Within evGW0@r²SCAN, orthorhombic SiZr$_{2}$TiO$_{8}$ (Cmm2) is found to have a computed energy band gap of 4.4 eV. Within OFR2, rhombohedral Zn$_{3}$MoO$_{6}$ (R3) is found to have a CBM effective mass of 0.79 m0. Within DFT-r2SCAN, Ba2Al2O5 (I-42m) (remark: doubtful: two programs disagree under PBEsol) is found to have an orientationally averaged effective hole mass (harmonic average) of 2.918 m0. Within SevenNet-l3i5 (machine-learned potential), rhombohedral ordered HgSe$_{0.4}$Te$_{0.6}$ (R3m) (+0.75% uniaxial strain along [1-100]) is found to have a strain energy E$_{s}$ of 0.214 meV atom⁻¹ and an axial stress under uniaxial loading (tensile positive) of 0.265 GPa. rhombohedral ordered Ga$_{0.75}$Al$_{0.25}$As$_{0.75}$P$_{0.25}$ (R3m) was studied in DFT (LDA) (remark: doubtful: it includes the strain energy of another functional's geometry), where its ΔE$_{f}$ equals -0.4 eV per atom. Within DFT-r2SCAN, Rb4PdPtSe4 (C2/m) is found to have a mass density of 5.389 g/cm³, a mean nearest-neighbour (NN) spacing of 2.897 Å, a lattice parameter along the a axis of 10.85 Å, a b-axis lattice constant of 7.656 Å, a c-axis lattice parameter of 7.599 Å and a lattice parameter β (conventional cell) of 110.5 deg. Within r²SCAN+SOC, orthorhombic HfPd (Cmcm) is found to have a volume per atom of 18 Å^3/atom. orthorhombic Mg$_{2}$SiO$_{4}$ (Cmc2$_{1}$) (+2.4% biaxial strain in the (001) plane, other dimensions held) was studied in DFT-r2SCAN (remark: without LO-TO splitting), where its highest optical phonon frequency at Γ equals 880 cm-1. In the lab, unstrained Mg2SiO4 (Fd-3m) shows a highest zone-centre phonon of 834 cm⁻¹ (Raman). Within DFT-PBEsol, trigonal BAl$_{3}$P$_{3}$As (P3m1) is found to have a CBM effective mass of 0.21 m0. tetragonal ordered Ga$_{0.2}$Al$_{0.8}$P$_{0.4}$As$_{0.6}$ (I-4m2) was studied in r²SCAN+rVV10, where its volume per atom equals 22 Å^3/atom. triclinic RbLi₂BiBr₅Cl (P1) was studied in DFT-PBEsol, where its volume per atom equals 33 Å^3/atom. Within r²SCAN+D3(BJ), TlIn3H4Se4 (P1) is found to have a CBM effective mass of 0.27 m0. orthorhombic Nb$_{5}$Pt$_{3}$ (Cmmm) was studied in DFT-r2SCAN, where its lattice parameter along the a axis equals 7.001 Å, its b-axis lattice constant equals 8.814 Å, its c-axis lattice parameter equals 4.358 Å, its mass density equals 12.96 g/cm³ and its mean nearest-neighbour (NN) spacing equals 2.741 Å. trigonal Nb$_{2}$Ru (P-3m1) was studied in DFT-HSE06, where its ΔE$_{f}$ equals -0.4 eV per atom. K3TaSeTe3 (R3m) was studied in DFT-HSE06, where its computed smallest valence-to-conduction band gap at the same k-point equals 2.016 eV. orthorhombic Ti$_{3}$Ru$_{4}$Al (Pmmm) was studied in DFT-PBEsol, where its computed energy band gap equals 0.0 eV. Within HSE12s, tetragonal SrNi$_{2}$As$_{2}$ (I4/mmm) (-1.5% biaxial strain in the (100) plane) (remark: without LO-TO splitting) is found to have a highest optical phonon frequency at Γ of 241 cm-1. Within DFT (LDA), rhombohedral LuH$_{2}$Cl (R-3m) is found to have an orientationally averaged effective hole mass (harmonic average) of 0.164 m0. Within PET-MAD-S 1.6 (machine-learned potential), orthorhombic ordered In$_{0.25}$Ga$_{0.75}$P$_{0.25}$Sb$_{0.75}$ (Pmm2) is found to have a ΔE$_{f}$ of -0.3 eV per atom. rhombohedral MnPtO$_{3}$ (R-3) was studied in DFT-r2SCAN, where its total magnetic moment per atom equals 0.0 Bohr magnetons per atom. monoclinic InSeS (P2$_{1}$/c) was studied in PET-OMat-S (machine-learned potential), where its ΔE$_{f}$ equals -0.4 eV per atom. Within BEEF-vdW, L12 Fe$_{3}$Ge is found to have a total magnetic moment per atom of 1.6 Bohr magnetons per atom. Experiment gives it a saturation moment per atom of 1.65 μB (cubic). hexagonal LaAgAs (P-6m2) was studied in DFT-r2SCAN, where its ΔE$_{f}$ equals -0.9 eV per atom. tetragonal Pt$_{2}$CuGa (P4/mmm) was studied in TPSS, where its ΔE$_{f}$ equals -0.5 eV per atom. Within PBEsol+DMFT, cubic Hf$_{2}$MoPd (Fm-3m) is found to have a highest long-lived on-site d-electron moment in the paramagnetic (PM) phase of 0.027 μ_B, a largest instantaneous d-shell moment m$_{inst}$ of 1.680 μ_B and a quasiparticle mass enhancement factor m*/m$_{b}$ of 1.045. monoclinic ordered BeBr$_{1.5}$I$_{0.5}$ (Cm) was studied in r²SCAN+D3(BJ), where its lowest zone-centre optic mode frequency (negative when imaginary) equals 45.40 cm-1. monoclinic ordered Zn$_{0.2}$Hg$_{0.8}$S$_{0.2}$Se$_{0.2}$Te$_{0.6}$ (Cm) (on the lattice of CdHg4SSeTe3) was studied in PET-MAD-S 1.6+D3(BJ) (machine-learned potential) (remark: without LO-TO splitting), where its highest optical phonon frequency at Γ equals 226 cm-1. Within DFT-PBEsol, monoclinic BaPtAs$_{2}$O$_{8}$ (C2/m) is found to have a polycrystalline shear modulus in the Voigt-Reuss-Hill approximation of 29.93 GPa, a Young's modulus E in the Hill approximation of 77.34 GPa, a Voigt-Reuss-Hill Poisson ratio ν$_{VRH}$ of 0.292, a v$_{L}$ (polycrystal) of 4.166 km/s and a transverse sound velocity v$_{t}$ of the polycrystalline aggregate of 2.258 km/s. Sc3TiRh2 (P4mm) was studied in DFT-r2SCAN (remark: without LO-TO splitting), where its highest optical phonon frequency at Γ equals 274 cm-1. Within HSEsol, BaMgPdCd (R3m) is found to have a DOS near E$_{F}$ (about ±0.2 eV) of 0.525 states/eV per atom, an average band velocity magnitude at E$_{F}$ of 6.027 10⁵ m/s, a polycrystalline shear modulus in the Voigt-Reuss-Hill approximation of 14.47 GPa, a Young's modulus E in the Hill approximation of 38.33 GPa, an elastic stiffness constant C$_{11}$ of 71.64 GPa and an elastic stiffness constant C$_{12}$ of 36.61 GPa. orthorhombic ScHf$_{2}$N$_{3}$ (Immm) was studied in DFT-r2SCAN, where its volume per atom equals 11 Å^3/atom. orthorhombic CaHg$_{2}$ (Imma) was studied in PET-OMat-S (machine-learned potential), where its ΔE$_{f}$ equals -0.5 eV per atom. Experiment gives CaHg2 (phase not stated) a formation enthalpy of -169 kJ/mol (298 K, Knudsen effusion mass spectrometry).